DFT results

Within r²SCAN+rVV10, tetragonal AgPtAu6 (I4/mmm, #139) (+2.25% (110) biaxial strain) (remark: doubtful) is found to have a density of states within about 0.2 eV of the Fermi level of 0.289 states/eV per atom. triclinic C14H12F12I2N2 (P-1, #2) was studied in HSE06+D3(BJ) (remark: doubtful), where its mean electron effective mass equals 4.51 m_e. Within HSE06, rhombohedral Rh2NiAl4 (R-3m, #166) (-1.5% (0001) biaxial strain) is found to have a volume of 13.8 Å³/atom. W3MoS8 (Imm2) (-1% biaxial strain in the (010) plane) was studied in rev-vdW-DF2 (remark: doubtful), where its mean electron effective mass equals 0.54 m_e. Within r²SCAN+D3(BJ), triclinic C6H14N4O4Te2 (P-1, #2) (at 2 GPa) is found to have a lowest optical phonon at the zone centre (negative if imaginary) of 50.64 cm⁻¹. A15 V3Pt (Pm-3n) (-3% uniaxial strain along [111]) was studied in r2SCAN, where its lattice constant a equals 4.774 Å, its density equals 10.63 g/cm³, its mean distance to the nearest neighbour equals 2.452 Å, its shortest distance from Pt to its first shell of neighbours equals 2.648 Å, its longest distance from Pt to its first shell of neighbours equals 2.689 Å and its mean transverse strain equals 1.027 %. In the lab, unstrained V3Pt (Pm-3n) shows a = 4.817 Å (X-ray powder diffraction). tetragonal Co3Ni (I4/mmm, #139) (+2% axial strain along [110] at fixed cross-section) was studied in r2SCAN (remark: doubtful), where its energy relative to the unstrained cell equals 4.872 meV/atom. Within LDA, orthorhombic SnZn4S3Se2 (Imm2, #44) is found to have a volume of 22.1 Å³/atom. MgLaAgPb2 (I-4m2) was studied in PET-MAD-S 1.6 (machine-learned potential) (remark: without LO-TO splitting), where its highest zone-center phonon frequency equals 224 cm-1. Within r2SCAN, orthorhombic Cu4Cd2HfSnS8 (Amm2, #38) is found to have a volume of 21.1 Å³/atom. InGa4N4Sb (Cm) was studied in HSE06, where its calculated band gap equals 0.00 eV. Within PET-OMat-S (machine-learned potential), tetragonal Sr2VInAl2S8 (P-42m, #111) is found to have an elastic constant C44 of 11.03 GPa, a Poisson's ratio (Hill average) of 0.290, a longitudinal speed of sound in a polycrystal of 4.129 km/s, a transverse speed of sound in a polycrystal of 2.246 km/s and an elastic Debye temperature of 253.9 K. tetragonal Fe7Pt9 (I4/mmm, #139) was studied in PBEsol (remark: not the ground state), where its density of states within about 0.4 eV of the Fermi level equals 1.429 states/eV per atom, its spin polarisation near the Fermi level equals -13.77 % and its largest spin moment on one atom equals 2.863 μB. Within MACE-MPA-0 (machine-learned potential), HfCrAu6 (P4/mmm) (remark: not the ground state) is found to have a formation energy of -0.09 eV/atom. Within PBEsol, trigonal SrRuCoO6 (P312, #149) is found to have a lattice constant a of 5.033 Å, a lattice constant c of 5.217 Å, a density of 4.986 g/cm³ and a mean distance to the nearest neighbour of 1.928 Å. Within LDA, hexagonal La2Te2HF (P-6m2, #187) is found to have a calculated smallest direct gap of 1.577 eV. tetragonal Ag2InAsTe4 (I-4, #82) was studied in HSE06, where its formation energy equals -0.16 eV/atom. monoclinic In2PbCl2Br2 (C2/m, #12) (-2.4% (001) biaxial strain) was studied in DD-r²SCANH, where its calculated smallest direct gap equals 3.040 eV. Mg3Hg5S7Se (P3m1) was studied in HSE06, where its calculated smallest direct gap equals 0.572 eV. Within BEEF-vdW, MgCd2HgTe4 (P3m1) (P3m1 order with 10% unlike pairs) is found to have an energy relative to the P3m1 order with 20% unlike pairs of -0.865 meV/atom. Sr2NiSi3 (P-62m) was studied in r2SCAN, where its calculated band gap equals 0.00 eV. La4ZnNi3O10 (P-1) was studied in PBEsol (remark: doubtful), where its volume equals 12.4 Å³/atom. trigonal AuCo2InSn4 (P-3m1, #164) was studied in r2SCAN, where its formation energy equals 0.01 eV/atom. orthorhombic ordered Cd0.5Hg0.5Se0.25Te0.75 (Ima2, #46) was studied in Stillinger-Weber (force field), where its bulk modulus equals 45 GPa. Ti2Te3 (R-3) (+1.5% biaxial strain in the (10-10) plane) was studied in r2SCAN, where its volume equals 25.9 Å³/atom. Within HISS+SOC, hexagonal InSb (P-6m2, #187) is found to have a volume of 26.8 Å³/atom. Experiment gives InSb (F-43m) a volume of 33.85 Å³/atom (diffraction). orthorhombic BiN2F5 (Immm, #71) (+3% (100) biaxial strain) was studied in PET-OMat-S+D3(BJ) (machine-learned potential), where its energy relative to the unstrained cell equals 1.511 meV/atom and its mean in-plane stress, positive in tension equals 0.399 GPa. tetragonal Zr5Au4Co (P4/mmm, #123) (in the Zr5Rh4Co lattice) was studied in PBEsol, where its density of states within about 0.2 eV of the Fermi level equals 1.016 states/eV per atom. Within PBEsol, triclinic CsBH2F2 (P1, #1) is found to have a bulk modulus of 13 GPa. Within r2SCAN, Mn4C2PSe (P-6m2) is found to have a density of 6.343 g/cm³, a mean distance to the nearest neighbour of 2.174 Å, a lattice constant a of 3.117 Å, a lattice constant c of 11.00 Å and a mean distance from the Mn site to its 3 nearest neighbours of 2.070 Å. orthorhombic Y2Sc2InN5 (Immm, #71) was studied in HSE06, where its median energy of the optical transitions equals 6.137 eV. monoclinic ordered CdS0.5Se0.5 (C2/m, #12) was studied in r2SCAN, where its calculated band gap equals 0.22 eV.